DFT results

We ran r²SCAN+D4 on germanium(II) telluride [P6_3mc] and found that its volume is 29.6 Å³ per atom. Experimentally, GeTe (Fm-3m) has a volume of 27.27 Å³/atom (diffraction).
We ran r2SCAN meta-GGA on trimagnesium dinitride [C2/m] and found that its volume is 12.4 Å³ per atom.